DFT results

- LaAl2Ge2 (P-3m1): r²SCAN+rVV10 volume per atom 22.3 Å³/atom; vs experiment: volume = 22.43 Å³/atom (diffraction)
- VCr4Al2C3 (R-3m), no spin: r²SCAN volume per atom 10.6 Å³/atom
- Fe2CrO3F3 (R-3): r²SCAN+U volume per atom 11.5 Å³/atom
- RbBiO2 (C2/c), no spin: r²SCAN volume per atom 21.4 Å³/atom
- PdPbSn (Cmce), no spin: r²SCAN volume per atom 23.2 Å³/atom
- ZnSc2Se4 (Fd-3m): r²SCAN+rVV10 volume per atom 23.5 Å³/atom
- molybdenum diarsenide (MoAs2) (C2/m): GGA-PBE volume per atom 17.2 Å³/atom; vs experiment: MoAs2 (C2): volume = 16.77 Å³/atom (diffraction)
- HoScO2Br2 (Amm2): r²SCAN+rVV10 volume per atom 19.8 Å³/atom
- CdMn2O4 (I41/amd): r²SCAN+U volume per atom 12.0 Å³/atom
- SrCa5Sn3 (Imm2): r²SCAN volume per atom 37.0 Å³/atom
- Sc3AuO (Pm-3m): GGA-PBE volume per atom 16.8 Å³/atom
- HfSiO4 (I41/amd): r²SCAN volume per atom 10.8 Å³/atom; vs experiment: volume = 10.73 Å³/atom (diffraction)
- V9As (R-3m): GGA-PBEsol volume per atom 12.9 Å³/atom
- LaCuAs (P6_3/mmc): GGA-PBE volume per atom 21.7 Å³/atom
- NbRh (Pmma): r²SCAN volume per atom 15.6 Å³/atom; vs experiment: NbRh (P4/mmm): volume = 15.38 Å³/atom (diffraction)
- K2NiF4-type K2FeF4: HSE volume per atom 16.3 Å³/atom
- vanadia (V2O5) (C2/m): r²SCAN+rVV10 volume per atom 12.5 Å³/atom; vs experiment: V2O5 (Pmmn): volume = 12.91 Å³/atom (diffraction)
- Mn2WSi (Fm-3m): r²SCAN volume per atom 11.9 Å³/atom
- Nb2Mo2O11 (C2/m): r²SCAN volume per atom 14.1 Å³/atom
- TlAlSi2O6 (I4/mcm): r²SCAN+rVV10 volume per atom 16.3 Å³/atom
- BiCuF6 (R-3m): r²SCAN volume per atom 11.5 Å³/atom
- lead difluoride (PbF2) (P-62c): r²SCAN volume per atom 16.0 Å³/atom; vs experiment: PbF2 (Fm-3m): volume = 18.02 Å³/atom (diffraction)
- ScCr2 (I4122): r²SCAN volume per atom 18.0 Å³/atom
- SmCuS2 (P2_1/c): GGA-PBE volume per atom 19.6 Å³/atom; vs experiment: volume = 19.28 Å³/atom (diffraction)
- Ni3Co2Se5 (C2): r²SCAN volume per atom 20.1 Å³/atom
- L10 iron palladium: GGA-PBE volume per atom 13.9 Å³/atom
- Cs2HgCdF6 (Fm-3m): r²SCAN+rVV10 volume per atom 18.3 Å³/atom
- RbNi(SeH)Se (Pnma): r²SCAN+rVV10 volume per atom 24.2 Å³/atom
- Ba5(O2)4(OH)2 (P1): r²SCAN volume per atom 15.7 Å³/atom
- NaCr5S8 (P2/m): r²SCAN volume per atom 18.5 Å³/atom
- Mn3Fe3GeAs2 (P-62m): r²SCAN volume per atom 14.2 Å³/atom
- Hf9Ge5Te7 (P3m1): r²SCAN+rVV10 volume per atom 24.4 Å³/atom